Task: estimate the DFT-HSE06 result for the (10-10) surface of Sc3ZnAl3Si2 (space group P-62m) (5.8 Å film) (remark: doubtful).
Answer: E_vac − E_F 3.22 eV

Task: estimate the DFT-PBEsol result for a neutral missing oxygen atom (next to 1 In and 1 Sb) in Ba3InSb2O9 (space group P-3m1) (45-atom simulation cell).
Answer: electronic DOS in a window of about ±0.4 eV centered on the Fermi energy 0.063 states/eV per atom

Q: What does r2SCAN+SOC give for substitutional tellurium on the phosphorus site (site 2 of 3) in La2Pd3AuP4 (space group C222) (on 1 of 12 sublattice sites) (remark: doubtful: it includes the strain energy of another functional's geometry)?
A: The substitutional energy is 1.33 eV.

Task: estimate the DFT-r2SCAN result for Co5Al (space group P-62m) (remark: doubtful).
Answer: c44 72.59 GPa, polycrystalline Poisson's ratio ν (Hill average) 0.327, longitudinal wave velocity of the polycrystalline aggregate 6.174 km/s, shear sound speed (polycrystalline) 3.132 km/s and elastic Debye temperature θ_D 468.6 K

Task: estimate the DFT-PBEsol result for a (10-10) film of Fe3Ga (about 13 Å thick, with Co for the outermost Fe).
Answer: E_vac − E_F 4.81 eV

Task: estimate the SOGGA result for a neutral Ba vacancy (site 1 of 2) in Ba2RhNi (space group R3m) (28-atom cell).
Answer: electronic DOS in a window of about ±0.4 eV centered on the Fermi energy 1.203 states/eV per atom, degree of spin polarisation around E_F 2.24 %, net magnetic moment of the simulation cell (spin only) 2.105 μB and highest spin moment of any atom 0.044 μB

Q: What does PET-OMat-S (machine-learned potential) give for substitutional carbon on the nitrogen site (site 1 of 4) in GeSiN2O (space group Pc) (on 1 of 16 sublattice sites)?
A: The substitutional energy is 3.11 eV.

Task: estimate the DFT-r2SCAN result for Sn5Ge5Si2 (space group Pm).
Answer: lattice parameter a 7.376 Å, length of lattice vector b 4.255 Å and unit-cell edge length c 10.41 Å

Task: estimate the DFT-r2SCAN result for Y8P3Te4Se (space group R-3m).
Answer: lattice parameter a 8.278 Å and unit-cell edge length c 21.15 Å

Q: What does DFT-PBEsol give for a neutral gold-on-titanium antisite in TiNbAu (space group P4/nmm) (24-atom simulation cell)?
A: The electronic DOS in a window of about ±0.4 eV centered on the Fermi energy is 0.847 states/eV per atom.

Q: What does DFT-HSE06 give for the (10-10) surface plane of Zr3IrRh2Zn3 (space group P-62m) (18.8 Å thick layer)?
A: The electronic DOS in a window of about ±0.2 eV centered on the Fermi energy is 0.576 states/eV per atom.

Q: What does DFT-PBEsol give for the (11-20) surface plane of scandium monoselenide (space group P-6m2) (5.4 Å thick layer)?
A: The electronic DOS in a window of about ±0.2 eV centered on the Fermi energy is 0.831 states/eV per atom.

Q: What does PET-OMAD-S+D3(BJ) (machine-learned potential) give for substitutional aluminum on the cadmium site in Cu2CdO4 (space group I41/a) (on 1 of 4 sublattice sites)?
A: The substitutional energy is -3.90 eV.

Task: estimate the LAK result for Sr2SbAsO6 (space group C2/m).
Answer: CBM effective mass 0.32 mₑ

Task: estimate the DFT-r2SCAN result for Sc2Pt3CuSi4 (space group P-4m2).
Answer: electronic DOS in a window of about ±0.4 eV centered on the Fermi energy 0.425 states/eV per atom

Task: estimate the DFT-HSE06 result for a neutral missing gallium atom in Mg5Ga4Al4 (space group P-1) (26 atoms per supercell, pure elements as reference) (remark: doubtful: it includes the strain energy of another functional's geometry).
Answer: energy of formation 0.89 eV

Task: estimate the MACE-MPA-0 (machine-learned potential) result for the (110) surface of ZnTiO3 (space group Cmc21) (11.8 Å film).
Answer: E_surf 0.79 J m-2

Q: What does DFT-r2SCAN give for a neutral missing germanium atom (site 2 of 3) in Ge3Si (space group Pmc21) (32-site supercell, μ_Ge at the Ge-rich limit) (remark: doubtful: a label or description may not fit the structure that was computed)?
A: The energy of formation is 2.97 eV.

Q: What does PET-OMAD-S (machine-learned potential) give for a neutral missing zirconium atom (site 1 of 2) in Zr3V2C5 (space group R-3m) (40 atoms per supercell, pure elements as reference)?
A: The energy of formation is 8.28 eV.

Task: estimate the DFT-HSE06 result for substitutional chromium on the hafnium site in NaCl-type hafnium carbide (on 1 of 16 sublattice sites) (remark: doubtful).
Answer: net magnetic moment of the simulation cell (spin only) 2.637 μB

Task: estimate the DFT-PBEsol result for NbNi35 (space group P-6m2).
Answer: electronic DOS in a window of about ±0.4 eV centered on the Fermi energy 1.572 states/eV per atom, degree of spin polarisation around E_F -61.04 % and highest spin moment of any atom 0.678 μB

Task: estimate the DFT-HSE06 result for Ru2CuAl3 (space group P4/nmm).
Answer: electronic DOS in a window of about ±0.4 eV centered on the Fermi energy 0.226 states/eV per atom

Task: estimate the DFT-HSE06 result for ZnGa2Po4 (space group I-42m).
Answer: calculated electronic band gap 0.27 eV

In the lab, bulk MgGeO3 (Pbca) shows an optical gap of 5.68 eV (polycrystal, 295 K, diffuse reflectance).
Task: estimate the HSE06+D3 result for a freestanding sheet of magnesium metagermanate (space group P21/m) (2 monolayers).
Answer: calculated direct band gap 5.569 eV

Q: What does MS0 give for the (001) surface plane of LaRhBN (space group P4/nmm) (22.4 Å thick layer)?
A: The electronic DOS in a window of about ±0.2 eV centered on the Fermi energy is 0.219 states/eV per atom.

Task: estimate the r2SCAN+rVV10 result for a neutral interstitial helium atom in Zr4PN2 (space group Cmcm) (28-atom simulation cell).
Answer: electronic DOS in a window of about ±0.4 eV centered on the Fermi energy 0.415 states/eV per atom

Task: estimate the rev-vdW-DF2 result for Sn2S3Se (space group C2/m).
Answer: volume per atom 24.0 A^3/atom

Q: What does r2SCAN+SOC give for HfTi2Ge2 (space group P4/mbm)?
A: The electronic DOS in a window of about ±0.4 eV centered on the Fermi energy is 0.687 states/eV per atom.

Task: estimate the HSE03 result for the (010) surface plane of CuInSTe (space group Cc) (8.2 Å thick layer).
Answer: electron affinity (EA) 3.86 eV

Task: estimate the DFT-HSE06 result for substitutional nickel on the copper site (3-fold site) in TiCu3O4 (space group Cm) (on 1 of 9 sublattice sites) (remark: doubtful: the average over energy may be far from the value at the Fermi level itself, and can even change the other way).
Answer: electronic DOS in a window of about ±0.4 eV centered on the Fermi energy 0.030 states/eV per atom and degree of spin polarisation around E_F -23.94 %

Task: estimate the DFT-HSE06 result for substitutional yttrium on the barium site (18-fold site) in Ba3Ir4Ge16 (space group Fmmm) (on 1 of 6 sublattice sites).
Answer: electronic DOS in a window of about ±0.4 eV centered on the Fermi energy 0.351 states/eV per atom

Q: What does DFT-r2SCAN give for WCo3 (space group I4/mmm)?
A: The electronic DOS in a window of about ±0.4 eV centered on the Fermi energy is 0.630 states/eV per atom, the degree of spin polarisation around E_F is -18.89 % and the highest spin moment of any atom is 1.150 μB.